rutile SnO2 (space group P42/mnm), -1% biaxial strain in the (001) plane by DFT (PBE) → strain-induced change in total energy 2.350 meV per atom, average in-plane stress (σxx + σyy)/2 (tensile > 0) -2.723 GPa
trigonal Cd2Zn2Se2TeS (space group P31m) by PET-MAD-S 1.6+D3(BJ) (machine-learned potential) → bulk modulus B0 54 GPa
cubic Li2AgIn (space group Fm-3m) by DFT-LDA → electronic DOS in a window of about ±0.2 eV centered on the Fermi energy 0.281 states/eV per atom, average vF 11.39 10⁵ m/s, GH 29.74 GPa, isotropic Young's modulus in the Voigt–Reuss–Hill (VRH) scheme 76.34 GPa, C11 74.83 GPa, C12 50.75 GPa
TaZr2N3 (space group I4/mmm) by DFT (PBEsol) → formation energy per atom -1.66 eV per atom
layered LiTiS2 (space group P-3m1) by DFT (r2SCAN) → electronic DOS in a window of about ±0.2 eV centered on the Fermi energy 0.460 states/eV per atom, average vF 4.099 10⁵ m/s
orthorhombic As3N5 (space group Imm2) by DFT-LDA → theoretical minimum direct band gap 1.703 eV
orthorhombic BaSrZrTiO6 (space group Pmm2), +3% biaxial strain in the (001) plane by DFT (r2SCAN) → lattice strain Δd/d0 of the (001) planes -2.096 %
hexagonal InGaSSe (space group P-6m2) by r2SCAN+D4+SOC → volume per atom 25.7 A^3/atom
orthorhombic Gd3Rh2Ga2 (space group Pbcm) by PBE+U → unit-cell edge length a 5.634 angstrom, cell length b 7.888 angstrom, cell length c 13.75 angstrom
cubic CsPbBr3 (space group Pm-3m) by DFT (PBEsol) → conduction-band effective mass 0.19 mₑ
tetragonal CuAsO2 (space group P4mm) by DFT (r2SCAN) → electronic DOS in a window of about ±0.2 eV centered on the Fermi energy 0.263 states/eV per atom, average vF 6.083 10⁵ m/s
monoclinic ordered In0.5Ga1.5O3 (space group Cm), -3% uniaxial strain along [100], other dimensions held by DFT (PBE) → hole conductivity effective mass (directional harmonic mean) 2.857 mₑ, strain-induced change in total energy 6.779 meV per atom, uniaxial normal stress (compression negative) -5.782 GPa
orthorhombic Ba2BiTaO6 (space group Pmm2) by rev-vdW-DF2 → conduction-band effective mass 1.17 mₑ
tetragonal MgCuPI (space group P4/mmm) by DFT (PBE) → electronic DOS in a window of about ±0.2 eV centered on the Fermi energy 0.616 states/eV per atom
monoclinic InVS2Se2 (space group Cm), +0.75% uniaxial strain along [001] by PBE+D3(BJ) → volume per atom 21.9 A^3/atom
PtAl7 (space group R-3m) by EAM (force field) (remark: doubtful: it relaxed to a cell whose proportions differ from the given one's by over 8%) → GH 33.59 GPa, isotropic Young's modulus in the Voigt–Reuss–Hill (VRH) scheme 89.26 GPa, C11 157.7 GPa, C12 78.71 GPa, C13 60.79 GPa, C33 97.48 GPa
tetragonal LiBeP (space group P4/nmm) by DFT (PBE) → bulk modulus B0 63 GPa
trigonal NbMoN2 (space group P-3m1), +2% biaxial strain in the (0001) plane, other dimensions held by DFT (PBEsol) → electronic DOS in a window of about ±0.2 eV centered on the Fermi energy 0.406 states/eV per atom, average vF 5.760 10⁵ m/s, strain-induced change in total energy 18.49 meV per atom, average in-plane stress (σxx + σyy)/2 (tensile > 0) 14.53 GPa
BaSrZr2O6 (space group P4/mmm) by DFT (r2SCAN) → conduction-band effective mass 0.51 mₑ
berlinite (AlPO4) (space group P3121) by MACE-MPA-0 (machine-learned potential) → volume per atom 14.0 A^3/atom; vs measured: volume = 12.89 Å³/atom (diffraction)
tetragonal NaGaTe2 (space group I4/mcm) by DFT (PBEsol) (remark: without LO-TO splitting) → top zone-centre optical mode 229 cm⁻¹
orthorhombic Hf2ZrTiO8 (space group Pmm2) by DFT (PBE) → theoretical electronic band gap 2.29 eV
vacancy-ordered double perovskite Cs2HfI6, +1% biaxial strain in the (110) plane by RPBE → strain-induced change in total energy 0.208 meV per atom, average in-plane stress (σxx + σyy)/2 (tensile > 0) 0.070 GPa
monoclinic Ba2Sb2O5 (space group P21/c), -1% biaxial strain in the (001) plane by PBEsol+D3(BJ) → conduction-band effective mass 0.53 mₑ
rhombohedral GeGa2Te4 (space group R-3m) by DFT-LDA → electronic DOS in a window of about ±0.2 eV centered on the Fermi energy 0.495 states/eV per atom
tetragonal AgCuIn4 (space group I422) by PET-OMat-S (machine-learned potential) → volume per atom 21.9 A^3/atom
tetragonal NiSi3P4 (space group I-42m), at 6 GPa by GW (G0W0 from PBEsol) → theoretical electronic band gap 0.52 eV
Bi2Sb2Te3Se3, sheet, +1.6% biaxial strain in its plane by DFT (PBEsol) → ionization potential (IP) 5.45 eV
rhombohedral PbGeAs2 (space group R3m) by DFT-LDA → formation energy per atom 0.13 eV per atom
Ni2Cu3 (space group R-3m), +1% uniaxial strain along [0001] by EAM (force field) → volume per atom 11.6 A^3/atom
monoclinic B6N5As (space group Cm) by DFT (r2SCAN) → unit-cell edge length a 10.08 angstrom, cell length b 2.687 angstrom, cell length c 6.534 angstrom, mass density 4.099 g cm⁻³, mean nearest-neighbour distance 1.606 angstrom, angle β between the conventional lattice vectors a and c 106.2 degrees
galena (PbS) by DFT (r2SCAN) → bulk modulus B0 61 GPa; vs measured: bulk modulus = 58.6 GPa (galena, single crystal, 298 K, adiabatic)